Calculated properties

At the DD-r2SCANH with spin-orbit coupling level, perovskite BaZrS3 (based on the r²SCAN-rVV10 crystal structure) shows a calculated band gap of 1.93 eV. Experimentally, it has a band gap of 1.88 eV (powder, diffuse reflectance).
According to an optimally tuned hybrid with spin-orbit coupling, PbCu2O2 in C2/c (on the r2SCAN structure) has a calculated band gap of 1.70 eV. Experiment gives it a band gap of 1.7 eV (powder, optical measurement).
According to LDA, AuCl3 in No. 14 has a calculated band gap of 0.96 eV.
According to PBEsol, RbCaF3 in No. 221 has a calculated band gap of 6.51 eV. Experimentally, it has a band gap of 10.9 eV.
At the PBE0 level, RbPSe6 in Pca21 shows a calculated band gap of 3.49 eV.
At the DD-RSH-CAM with spin-orbit coupling level, CsB3O5 in P212121 (on the r2SCAN structure) shows a calculated band gap of 10.03 eV. Experimentally, it has an optical gap of 7.42 eV (absorption edge).
At the G0W0 from HSE06 level, BaHgSe2 in No. 26 (based on the r²SCAN-rVV10 crystal structure) shows a calculated band gap of 2.02 eV. In the lab, it shows a band gap of 1.56 eV (optical diffuse reflectance spectroscopy).
At the RPBE level, CsHoZnTe3 in Cmcm (remark: 4f levels left out) shows a calculated band gap of 1.54 eV. Experimentally, it has a band gap of 2.12 eV (orthorhombic, approximate).
According to optB88-vdW, topaz-OH (Al2SiO4(OH)2) in No. 62 has a calculated band gap of 5.41 eV.
At the B3LYP level, pyrochlore Yb2Ti2O7 shows a calculated band gap of 3.62 eV.
According to r2SCANh, Cu2ZnSiS4 in Pmn21 (on the r2SCAN structure) has a calculated band gap of 2.52 eV. In the lab, it shows a band gap of 3.25 eV (orthorhombic, wurtzite-derived).
According to G0W0 from r2SCAN, Mg2GeSe4 in Pnma (on the r2SCAN structure) has a calculated band gap of 3.03 eV. Measurements on it find a band gap of 2.02 eV (orthorhombic, single crystal).